Calculated properties

Task: estimate the SevenNet-l3i5 (machine-learned potential) result for Li<sub>2</sub>NaF<sub>3</sub> in I4/mmm, No. 139 (-2% axial strain in the [001] direction).
Answer: volume 10.2 Å³ per atom

Q: What does MACE-MPA-0+D3(BJ) (machine-learned potential) give for 3R-MoSSe in R3m?
A: The volume is 18.6 Å³ per atom.

Q: What does LAK give for CdRbF<sub>3</sub> in Pm-3m, No. 221?
A: The volume is 17.6 Å³ per atom.

In the lab, ScLaO3 (Pnma) shows a volume of 13.31 Å³/atom (diffraction).
Task: estimate the MACE-MPA-0 (machine-learned potential) result for ScLaO<sub>3</sub> in P3m1, No. 156.
Answer: volume 14.3 Å³ per atom

In the lab, unstrained K2Zn6O7 (P42nm) shows a volume of 13.20 Å³/atom (diffraction).
Q: What does MACE-MPA-0 (machine-learned potential) give for K2Zn6O7 in P42/mnm (-2.4% biaxial strain in the (001) plane)?
A: The volume is 13.5 Å³ per atom.

Q: What does PET-OMat-S (machine-learned potential) give for PbBeS<sub>2</sub> in P4/mmm, No. 123?
A: The volume is 21.1 Å³ per atom.

Q: What does PBEsol give for AlAgPtRu in P-43m, No. 215?
A: The volume is 14.6 Å³ per atom.

Q: What does PET-MAD-S 1.6 (machine-learned potential) give for CdMg4SSe4 in Imm2?
A: The volume is 26.1 Å³ per atom.

When CdSe (P63mc) is measured, the volume is 28.05 Å³/atom (diffraction).
Q: What does PET-OMat-S (machine-learned potential) give for rock-salt CdSe?
A: The volume is 23.7 Å³ per atom.

Q: What does MS2 give for Au<sub>3</sub>MnB<sub>2</sub>C<sub>2</sub> in P-6m2, No. 187?
A: The volume is 12.3 Å³ per atom.

Task: estimate the LDA result for Ti<sub>2</sub>S<sub>3</sub>O in Amm2, No. 38 (-0.8% axial strain in the [010] direction).
Answer: volume 15.6 Å³ per atom

Q: What does r²SCAN give for BAl<sub>2</sub>N<sub>3</sub> in P3m1, No. 156?
A: The volume is 9.0 Å³ per atom.